Calculated properties

According to r2SCAN+rVV10 and r2SCAN, Sn2CdMgP4 [I-4] has a strongest Raman line of 299 cm-1, a strongest Raman line percent of area of 46, a strongest Raman line efficiency of 3100 ×10⁻⁹ per cm per sr, a total Raman efficiency of 6800 ×10⁻⁹ per cm per sr and a mean electronic permittivity of 9.16. According to r2SCAN+rVV10 and r2SCAN, TeO2 [C2/c] has a mean longitudinal polar phonon of 68 meV. At the r²SCAN level, chalcopyrite MgSiAs2 [I-42d] shows an isochoric specific heat at 298 K of 0.437 J/(g K). At the r2SCAN+rVV10 level, SmBr3 [Cmcm] shows a mean on site force constant (Sm) of 124 N/m and a mean on site force constant (Br) of 71 N/m. According to r2SCAN + SOC, conduction electrons in BiCaO3 [R3] (remark: The electrons are so heavy that they may hop rather than move in bands, which the calculation assumes) has a highest power factor over relaxation time (300 K) of 13 ×10¹⁰ W/(m K² s), a highest power factor over relaxation time (600 K) of 12 ×10¹⁰ W/(m K² s) and a highest power factor over relaxation time (900 K) of 9.9 ×10¹⁰ W/(m K² s). According to r²SCAN, Ag2SO4 [I-42m] has an electronic permittivity of 3.12, an ionic permittivity of 7.39, a refractive index of 1.77, a birefringence of 0.018, a reflectance below the gap of 0.077 and an electronic polarisability of 10.4 Å³ per formula unit. In experiments on Ag2SO4 (Fddd), the refractive index is 1.758. At the r2SCAN+U level, Ti2GdO5 [Pbam] (remark: without LO-TO splitting) shows a highest zone-center phonon of 836 cm⁻¹. According to HSE, W2ScAgO8 [C2/c] has an electronic permittivity of 4.65, a refractive index of 2.16, a birefringence of 0.126, a reflectance below the gap of 0.134 and an electronic polarisability of 19.4 Å³ per formula unit. According to r2SCAN+U, Ni2SiO4 [Fd-3m] (remark: without LO-TO splitting) has a highest zone-center phonon of 838 cm⁻¹. In the lab, it shows a highest zone-centre phonon of 848 cm⁻¹ (Raman). According to r2SCAN+U, CrMn2CuO6 [P1] (at 300 kelvin) has a frequency below which heat is carried in 100 nm grains (50%) of 109 cm-1 and a frequency below which heat is carried in 100 nm grains (90%) of 252 cm-1. According to r²SCAN, β-brass (ZnCu) has a phonon energy below which half of the resistivity at 77 K lies of 10 meV. According to r²SCAN, Ba2LaCu2TaO8 [P4/mmm] (remark: without LO-TO splitting) has a highest zone-center phonon of 689 cm⁻¹. According to HSE, Mg2AsPO7 [Cm] has an electronic permittivity of 2.74, a refractive index of 1.65, a birefringence of 0.040, a reflectance below the gap of 0.061 and an electronic polarisability of 10.8 Å³ per formula unit. At the r²SCAN level, SrSm2Al2O7 [I4/mmm] (at 600 K) shows a lattice thermal conductivity of 4.0 W/(m K), an isotopically pure lattice thermal conductivity of 4.0 W/(m K), a lattice thermal conductivity in 100 nm grains of 3.4 W/(m K), a lattice thermal diffusivity of 1.2 mm²/s, an isochoric heat capacity of 3.35 MJ/(m³ K) and a heat capacity weighted anharmonic linewidth percent of frequency of 6.1. According to r2SCAN+U, VP2O7 [Fdd2] (at 300 K) has a frequency below which heat is carried in 100 nm grains (50%) of 95 cm-1 and a frequency below which heat is carried in 100 nm grains (90%) of 503 cm-1. According to r²SCAN, IrRh2MgO6 [R3] (remark: without LO-TO splitting) has a highest zone-center phonon of 654 cm⁻¹.